Computed values

Mn2O3(TeO3) in P31m by DFT-PBE → density ρ 5.34 g/cc, energy above the lowest-energy combination of other phases 22 meV per atom, cohesive energy E$_{c}$ 4.65 eV atom⁻¹ [experiment: Mn2O3(TeO3) (trirutile, P42/mnm): density 5.69 g/cm³ (powder, 293 K, pycnometry)]
TiPtGa in P63/mmc by DFT-r2SCAN → B$_{0}$ 170 GPa
CaMn$_{3}$Si$_{2}$ in P6/mmm by DFT-r2SCAN → density ρ 4.41 g/cc, energy above the lowest-energy combination of other phases 94 meV per atom, cohesive energy E$_{c}$ 3.85 eV atom⁻¹, total DOS at the Fermi energy 0.49 per eV per atom
zirconium triselenide (ZrSe$_{3}$) in P2$_{1}$/m by DFT-PBE → density ρ 5.13 g/cc, energy above the lowest-energy combination of other phases -32 meV per atom, cohesive energy E$_{c}$ 4.59 eV atom⁻¹
Fe$_{7}$O$_{9}$F$_{3}$ in R3 by r2SCAN+U → V/N 10.6 Å3/atom
potassium tetrafluoromanganate(III) (KMnF$_{4}$) in P2$_{1}$/c by r2SCAN+U → computed band-gap energy 2.02 eV
Li11Sr2N5 in Cmmm by PBEsol, quasi-harmonic to first order → PBEsol coefficient of linear thermal expansion (CLTE) at 300 K, averaged over the three axes 12.7 ppm/°C, PBEsol mean coefficient of linear thermal expansion (CLTE) between 300 and 1000 K 16.1 ppm/°C, Grüneisen γ (PBEsol, 300 K) 0.84, (∂P/∂T)_V at 300 K from PBEsol 2.02 MPa/K
NaMnCrO$_{4}$ in Imma by r2SCAN+U → enthalpy of formation -2.07 eV atom⁻¹
diarsenic tritelluride (As$_{2}$Te$_{3}$) in Cm by rev-vdW-DF2 → V/N 29.6 Å3/atom [experiment: As2Te3 (C2/m): volume 28.47 Å³/atom (diffraction)]
Pt4AlSi in P4/mmm by DFT-r2SCAN → ρ(300 K) for 8 nm × 8 nm wire from r2SCAN 20.1 μΩ cm
TiFeP in P$\bar{6}$2m by DFT-r2SCAN → density ρ 5.97 g/cc, energy above the lowest-energy combination of other phases -98 meV per atom, cohesive energy E$_{c}$ 5.25 eV atom⁻¹, total DOS at the Fermi energy 0.42 per eV per atom
ScCrV$_{2}$O$_{6}$ in Ibca by r2SCAN+U (remark: the magnetic order is undecided) → magnetic moment 0.30 μB per atom
LaSc(BO$_{3}$)$_{2}$ in R$\bar{3}$ by DFT-PBE → magnetic moment 0.00 μB per atom
Mo$_{6}$ReMn in I4/mmm, species: O2 by DFT-r2SCAN → negative of the reaction energy for O$_{2}$ uptake 7.61 eV per molecule, first-step O$_{2}$ uptake by mass 2.0 %
Rb$_{2}$WNF$_{5}$ in I4mm, gap: HSE06, wavelength: 589, thickness: 500 by an independent-particle absorption spectrum (r2SCAN, shifted to HSE06's gap) → computed energy of the absorption threshold above the fundamental gap 0.44 eV, α(589 nm) 0.00 per μm, maximum theoretical power conversion efficiency (PCE) of a solar absorber layer 500 nm thick 0.0 %, refractive index at 589 nm 1.58, birefringence (λ = 589 nm) 0.194, Abbe coefficient 48.8
Mn$_{2}$ReTcO$_{6}$ in R3 by r2SCAN+U → density ρ 7.33 g/cc, energy above the lowest-energy combination of other phases 54 meV per atom